First-principles data

Within PBEsol+SOC, Ge1 Te1 U1 in I4/mmm (remark: doubtful) is found to have a net moment of 0.44 μB per atom.
The (100) surface of hafnium iron germanide HfFeGe in I4/mmm (d_slab = 5.6 Å) was studied in mBEEF, where its net moment equals 0.42 μB per atom.
Within SOGGA11, ZrFeCo₄ intermetallic in F4̄3m is found to have a net moment of 1.23 μB per atom.
GdNiO3 in Pnma was studied in DFT-HSE06, where its net moment equals 1.60 μB per atom. As measured, GdNiO3 (Pnma) has a saturation moment per atom of 1.5 μB (powder, in a saturating field, 2 K, magnetization to 14 T).
Within DFT-r2SCAN, Mn₂V₂Cr₃Ru intermetallic in Pmmm (remark: doubtful) is found to have a net moment of 0.28 μB per atom.
LaY5Ir2O14 in C2/m was studied in DFT-HSE06, where its net moment equals 0.18 μB per atom.
the cesium nickel bromide Cs₂NiBr₅ in I4mm was studied in DFT-PBEsol, where its net moment equals 0.12 μB per atom.
Within DFT-r2SCAN, EuIrPt in Imma is found to have a net moment of 2.21 μB per atom.
Within HISS, the (101̄0) surface of WCo₄Al intermetallic in P3̄m1 (d_slab = 8.0 Å) is found to have a net moment of 1.31 μB per atom.
Within DFT-PBEsol, Cu₅CoPt₂Ni₆ intermetallic in Cm is found to have a net moment of 0.36 μB per atom.
the iron cobalt silicide Fe₅Co₄Si₃ in Imm2 was studied in DFT-PBEsol (remark: doubtful), where its net moment equals 1.28 μB per atom.
A sheet of Cu2MoCl6 in R-3 (1 layer) was studied in MS-B86bl, where its net moment equals 0.22 μB per atom.